DFT (r2SCAN) predicts that Zn4Hg3Se3Te4 (space group R3m, no. 160) (biaxial ε∥ = -2%, (0001) plane) has a lattice constant a of 4.231 Å, a lattice parameter c of 76.20 Å, a mass density of 6.790 g cm⁻³, an average nearest-neighbor distance of 2.598 Å, a shortest Se–neighbor distance in the first coordination shell of 2.457 Å and a maximum first-shell Se–neighbour separation r_max of 2.636 Å.
DFT (r2SCAN) predicts that RbCrVCl6 (space group P312, no. 149) has a lattice constant a of 6.270 Å, a lattice parameter c of 7.423 Å, a mass density of 2.635 g cm⁻³ and an average nearest-neighbor distance of 2.486 Å.
DFT (r2SCAN) gives Cd5Cu (space group Cmmm, no. 65) a lattice constant a of 4.290 Å, a cell parameter along the b axis of 12.70 Å, a lattice parameter c of 4.319 Å, a mass density of 8.832 g cm⁻³, an average nearest-neighbor distance of 2.949 Å and a shortest Cu–neighbor distance in the first coordination shell of 2.950 Å.
DFT (r2SCAN) predicts that TaNbMo12 (space group R-3, no. 148) (biaxial ε∥ = -0.75%, (0001) plane) has a lattice constant a of 11.76 Å, a lattice parameter c of 5.546 Å, a mass density of 10.69 g cm⁻³, an average nearest-neighbor distance of 2.707 Å, a shortest Ta–neighbor distance in the first coordination shell of 2.748 Å and a maximum first-shell Ta–neighbour separation r_max of 2.773 Å.
DFT (r2SCAN) gives Nb3W3Mo2 (space group Cmm2) a lattice constant a of 3.199 Å, a cell parameter along the b axis of 4.536 Å, a lattice parameter c of 18.21 Å, a mass density of 12.85 g cm⁻³, an average nearest-neighbor distance of 2.748 Å and a shortest Nb–neighbor distance in the first coordination shell of 2.775 Å.
DFT (r2SCAN) gives orthorhombic Bi2Se3 (space group Pnma) (-1.5% uniaxial strain along [010]) a lattice constant a of 12.43 Å, a cell parameter along the b axis of 4.074 Å, a lattice parameter c of 11.68 Å, a mass density of 7.353 g cm⁻³, an average nearest-neighbor distance of 2.766 Å and a shortest Se–neighbor distance in the first coordination shell of 2.716 Å. Experiment gives Bi2Se3 (Pnma) a = 11.83, b = 4.09, c = 11.62 Å (diffraction, on the paper's own axes). Experiment gives unstrained Bi2Se3 (tetradymite, R-3m) a density of 7.51 g/cm³.
HSE06+D3 predicts that C22H14 (space group P-1, no. 2) has a lattice constant a of 6.145 Å, a lattice parameter c of 14.48 Å, a mass density of 1.375 g cm⁻³, an average nearest-neighbor distance of 1.151 Å, a shortest C–neighbor distance in the first coordination shell of 1.083 Å and a maximum first-shell C–neighbour separation r_max of 1.447 Å. Measurements on it find a = 6.266, b = 7.775, c = 14.53 Å (single crystal, 300 K, single-crystal XRD, on the paper's own axes).
DFT (r2SCAN) gives ZnS (space group P63mc, no. 186) (biaxial ε∥ = +1%, (0001) plane) a lattice constant a of 3.848 Å, a lattice parameter c of 43.30 Å, a mass density of 4.080 g cm⁻³, an average nearest-neighbor distance of 2.336 Å, a shortest Zn–neighbor distance in the first coordination shell of 2.335 Å and a maximum first-shell Zn–neighbour separation r_max of 2.348 Å. Experimentally, unstrained ZnS (phase not stated) has a density of 4.079 g/cm³ (300 K).
DFT (r2SCAN) gives MgZn5O6 (space group C222, no. 21) (biaxial ε∥ = -1.6%, (010) plane) a lattice constant a of 4.484 Å, a cell parameter along the b axis of 14.00 Å, a lattice parameter c of 4.495 Å, a mass density of 5.262 g cm⁻³, an average nearest-neighbor distance of 1.965 Å and a shortest O–neighbor distance in the first coordination shell of 1.955 Å.
r2SCAN+D3(BJ) predicts that TaS2 (space group R-3m) has a lattice constant a of 3.364 Å, a lattice parameter c of 35.91 Å, a mass density of 6.938 g cm⁻³, an average nearest-neighbor distance of 2.465 Å and a shortest Ta–X distance (X any atom) of 2.465 Å. In experiments on it, a = 3.32 Å (γ, C19 type, X-ray diffraction). In experiments on TaS2 (trigonal), the density is 7.1 g/cm³ (powder, pyknometric).
DFT (r2SCAN) gives Nb4Al3 (space group I4/mmm, no. 139) a lattice constant a of 3.431 Å, a lattice parameter c of 20.66 Å, a mass density of 6.182 g cm⁻³ and an average nearest-neighbor distance of 2.802 Å.
hybrid DFT (HSE06) predicts that Yb2O2S (space group P-3m1, no. 164) (at 12 GPa) has a lattice constant a of 3.607 Å, a lattice parameter c of 6.289 Å, a mass density of 9.611 g cm⁻³, an average nearest-neighbor distance of 2.271 Å, a shortest S–neighbor distance in the first coordination shell of 2.732 Å and a maximum first-shell S–neighbour separation r_max of 2.732 Å. In experiments on Yb2O2S (P-3m1) at ambient pressure, a = 3.722 Å (powder XRD) and the density is 8.69 g/cm³ (X-ray).
r2SCAN+D3(BJ) predicts that NbPt4Se8Te2 (space group P3m1, no. 156) (at 2 GPa) has a lattice constant a of 3.729 Å, a lattice parameter c of 26.46 Å, a mass density of 9.174 g cm⁻³, an average nearest-neighbor distance of 2.553 Å, a shortest Pt–neighbor distance in the first coordination shell of 2.503 Å and a maximum first-shell Pt–neighbour separation r_max of 2.609 Å.
DFT (r2SCAN) predicts that Hf6CoSe2 (space group P-62m, no. 189) (under uniaxial strain of +0.8% in the [1-100] direction) has a lattice constant a of 7.479 Å, a lattice parameter c of 3.484 Å, a mass density of 12.73 g cm⁻³, an average nearest-neighbor distance of 2.700 Å, a shortest Co–neighbor distance in the first coordination shell of 2.517 Å and a maximum first-shell Co–neighbour separation r_max of 2.524 Å.
hybrid DFT (HSE06) predicts that Rb2SCl4Br2 (space group I4/mmm, no. 139) has a lattice constant a of 7.307 Å, a lattice parameter c of 10.15 Å, a mass density of 3.091 g cm⁻³ and an average nearest-neighbor distance of 2.638 Å.
HSE06+D3 predicts that Sn2Pt3SSe9 (space group Cm, no. 8) has a lattice constant a of 22.43 Å, a cell parameter along the b axis of 3.729 Å, a lattice parameter c of 8.689 Å, a mass density of 7.484 g cm⁻³, an average nearest-neighbor distance of 2.501 Å and a β (conventional cell) of 107.1 degrees.